Simulation summary

According to HSE06, intermetallic Mg₃Cu₂Pb in P4/mmm, #123 (remark: without LO-TO splitting) has a top optical phonon of 258 cm⁻¹.
At the HSE06+BSE level, LaInO3 in P21/m shows a refractive index at 589 nm with excitons of 2.068.
According to optB88-vdW, Ba₂MnZn₂P₂O₂ in I4/mmm, #139 has a net moment of 0.50 μB per atom.
At the PBEsol+DMFT level, layered LiMoO₂ in R3̄m, #166 shows a largest lasting moment of a d shell in the paramagnet of 0.136 μB, a largest instantaneous moment of a d shell of 1.622 μB and a mass enhancement of the quasiparticles of 1.157.
According to LDA, Y₃AuAl₃Si₂ (yttrium gold aluminum silicide) in P6̄2m, #189 has a density of states within about 0.2 eV of the Fermi level of 0.502 states/eV per atom.
At the rev-vdW-DF2 level, TiCu2Al2 in I4/mmm shows a volume of 14.3 Å³ per atom.
At the PBEsol level, Ta₃AsP₂ in P6̄m2, #187 shows a bulk modulus of 206 GPa.
At the PBEsol level, Ca₄PAsI₂ in P2/m, #10 shows a mean distance from Ca to its 3 nearest neighbours of 2.852 Å.
According to HSE12s, MgCd₂ZnSO₃ in Pm, #6 (+1.6% [010] uniaxial strain, lateral dimensions fixed) (remark: without LO-TO splitting) has a top optical phonon of 533 cm⁻¹.
Measurements on MgO (Fm-3m) find a band gap of 7.67 eV (ground-state structure, not zinc-blende; at Γ). According to HSE06, magnesia in R3̄m, #166 has a computed band gap of 5.82 eV.
According to PET-OMat-S (machine-learned potential), InAuAs₂ (indium gold arsenide) in P2/m, #10 has a shear modulus (Hill average) of 18.66 GPa, a Young's modulus (Hill average) of 48.71 GPa, a Poisson's ratio (Hill average) of 0.305, a longitudinal speed of sound in a polycrystal of 2.846 km/s, a transverse speed of sound in a polycrystal of 1.506 km/s and an elastic Debye temperature of 175.5 K.
According to HSE06, CuAl₃As₂Te₂ in P4̄m2, #115 has an energy of formation of -0.55 eV per atom.
At the PBEsol level, ordered Sr₀.₅Ca₀.₅Sn₂Se₃ in C2/m, #12 (remark: doubtful) shows a mean electron mass of 0.15 electron masses.
According to PBEsol, Ti2MoPd in Fm-3m has an energy of formation of -0.42 eV per atom.
At the PBEsol level, NbZr₂CN₂ in I4mm, #107 (remark: without LO-TO splitting) shows a top optical phonon of 602 cm⁻¹.
At the SevenNet-0 (machine-learned potential) level, In3BiO7 in Cmcm shows an energy of formation of -1.28 eV per atom.
According to rev-vdW-DF2, Na3AgTe in P63/m (remark: doubtful) has a density of states within about 0.2 eV of the Fermi level of 0.211 states/eV per atom.
According to HSE06, ordered BiAsS₀.₅Te₂.₅ in R3m, #160 has a computed band gap of 0.69 eV.
At the HSE06 level, Pb₃SnS₄ (lead tin sulfide) in C2/m, #12 shows an energy of formation of -0.51 eV per atom.
At the DD-RSH-CAM level, ordered In₀.₂₅Al₀.₇₅P₀.₇₅As₀.₂₅ in Amm2, #38 shows a computed smallest direct gap of 1.829 eV.
According to r2SCAN, molybdenum disulphide in P4₂/mnm, #136 has a lowest optical phonon at the zone centre (negative if imaginary) of -52.21 cm⁻¹.
According to HSE06, ordered Ga₀.₄Al₀.₆P₀.₂Sb₀.₈ in R3m, #160 has a computed smallest direct gap of 0.642 eV.
Experiment gives unstrained TaSe2 (P63/mmc) a volume of 21.58 Å³/atom (diffraction). At the rVV10 level, 2Ha-tantalum diselenide (+1.6% axial strain in the [11̄00] direction) shows a volume of 23.3 Å³ per atom.
At the r2SCAN level, HfRuIrGa in F-43m shows a volume of 15.3 Å³ per atom.